MgBeSn2As4 (I-4)
functional: r²SCAN+rVV10
average volume per atom: 25 A^3/atom

AgHfTi₂S₆ (silver hafnium titanium sulfide) (P-31m)
functional: r²SCAN
average volume per atom: 20 A^3/atom

Na₂Ti₉N₁₂ (sodium titanium nitride) (C2/m)
functional: r²SCAN
average volume per atom: 11 A^3/atom

Cr₂ZrN₄ (chromium zirconium nitride) (Pbcn)
functional: r²SCAN
average volume per atom: 10 A^3/atom

Nd5B4C4Se2S3 (Cmce)
functional: r²SCAN+rVV10
average volume per atom: 17 A^3/atom

MgS (magnesium sulfide) (P4/m)
functional: r²SCANh
average volume per atom: 18 A^3/atom
experiment: MgS (Fm-3m): volume = 17.61 Å³/atom (diffraction)

CuCrO₄ (copper chromium oxide) (Cmcm)
functional: r²SCAN
average volume per atom: 12 A^3/atom

AuAlF8 (P-1)
functional: r²SCAN+rVV10
average volume per atom: 12 A^3/atom

Ta₅Nb₄Cd₃P₆S₆ (P-62m)
functional: r²SCAN
average volume per atom: 18 A^3/atom

ScHf₅N₃ (scandium hafnium nitride) (C2/m)
functional: r²SCAN
average volume per atom: 15 A^3/atom

FeGe (iron germanide) (P4/mmm)
functional: r²SCAN
average volume per atom: 13 A^3/atom
experiment: FeGe (P213): volume = 12.89 Å³/atom (diffraction)

Ti₅N₂ (titanium nitride) (C2/c)
functional: r²SCAN
average volume per atom: 13 A^3/atom